Calculated properties

Ba2HfZrO6 in P4/mmm, -1.6% (110) biaxial strain by DFT (PBEsol) (remark: doubtful) -> hole mass (harmonic mean over directions) 1.240 m_e
GaAlO3 in Pmn21 by HSE06@PBE -> calculated band gap 4.34 eV; vs expt.: GaAlO3 (alloy, R-3c): band gap = 6.45 eV (film, XPS energy-loss onset)
Ga2AlAs3 in I-4m2 by DFT (PBEsol) -> elastic Debye temperature 346.0 K
wurtzite InP by GFN1-xTB (tight binding) -> elastic constant C44 20.38 GPa
Hf4CN3 in Pm-3m by DFT (PBEsol) -> volume 11.7 Å³/atom
ordered W0.5Mo0.5S2 in P-6m2, under an applied pressure of 1 GPa by hybrid DFT (HSE06) -> calculated band gap 1.28 eV; vs expt.: W0.5Mo0.5S2 (alloy, P63/mmc) at ambient pressure: band gap = 1.4 eV (photoluminescence at ambient conditions)
RbKSb2O6 in P4/mmm by MACE-MPA-0 (machine-learned potential) -> bulk modulus 126 GPa
WRe2SnTe8 in Pm, at 2 GPa by PBE+D3(BJ) -> calculated band gap 0.00 eV
AgAuTe in Cmcm by SevenNet-0 (machine-learned potential) -> volume 26.6 Å³/atom
wurtzite MgTe by DFT (LDA) -> mean electron mass 0.16 m_e
WP in P-6m2 by PET-OMat-S (machine-learned potential) -> bulk modulus 231 GPa
W2MoSi6 in C222, -1% (010) biaxial strain by HSE03 (remark: doubtful: the gap is so narrow that the bands may be crossed or inverted) -> calculated band gap 0.11 eV